DFT results

vdW-DF2 gives tetragonal potassium hydrogen difluoride a ΔHf of -2.4 eV atom⁻¹. In the lab, KHF2 (I4/mcm) shows a formation enthalpy of -927.7 kJ/mol (298.15 K). r2SCAN+rVV10, corrected for spin-orbit coupling gives chalcostibite CuSbS2 (Pnma) a ΔHf of -0.3 eV atom⁻¹. When CuSbS2 (Pnma) is measured, the formation enthalpy is -127 kJ/mol (at 298 K, by electromotive force measurements). PBE gives CsCl-type TlBr (Pm-3m) an a of 4.052 Å. Experiment gives it a = 3.97 Å (CsCl type, 298 K). PBEsol predicts that D024 TiNi3 has a C33 of 406 GPa, a C44 of 94.6 GPa and a C66 of 114 GPa. PBE0 predicts that Tl6SI4 (P4/mnc) (based on the r²SCAN-rVV10 crystal structure) has a calculated minimum vertical gap between the valence and conduction bands of 2.62 eV. Experiment gives it a band gap of 2.04 eV. PBE+D3 gives Mg7Si4O14(OH)2 (C2) a bulk elastic modulus of 139 GPa. Experimentally, Mg1.75SiH0.5O4 (alloy, wadsleyite, Imma) has a bulk modulus of 153 GPa (single crystal, hydrous; K0' fixed at 4, single-crystal X-ray diffraction). BLYP predicts that CsSCN (Pnma) (remark: it relaxed far from the starting structure) has a ΔHf of -0.5 eV atom⁻¹. When it is measured, the formation enthalpy is -0.542 eV/atom (298 K, thiocyanate). HSEsol predicts that demicheleite-(Br) (bismuth sulfide bromide) (Pnma) has a calculated band gap of 2.6 eV. When it is measured, the band gap is 1.88 eV (SbSI type). HSE06 predicts that PbFCl-type barium chloride fluoride has a calculated band gap of 6.8 eV. r2SCAN+U gives infinite-layer LaNiO2 a ΔHf of -2.4 eV atom⁻¹. r2SCAN gives cubic lanthanum dihydride a magnetization M of 0.0 μB/atom. r2SCANh predicts that stephanite (Ag5SbS4) has a volume per atom of 21 Å³/atom. When Ag5SbS4 (Cmc21) is measured, the volume is 20.87 Å³/atom (diffraction). r2SCAN+U predicts that magnetoplumbite-type barium ferrite has a volume per atom of 11 Å³/atom. Experimentally, it has a volume of 10.75 Å³/atom (diffraction). HSE06 gives ferroselite (iron diselenide) a C33 of 215 GPa, a C44 of 75.0 GPa and a C66 of 117 GPa. MS2 gives rock-salt NbC (Fm-3m) a volume per atom of 11 Å³/atom. Experimentally, it has a volume of 11.16 Å³/atom (diffraction). optB88-vdW predicts that L21 Fe2VSn has a spin moment of iron of 1.40 μ_B and a spin moment of vanadium of 0.00 μ_B.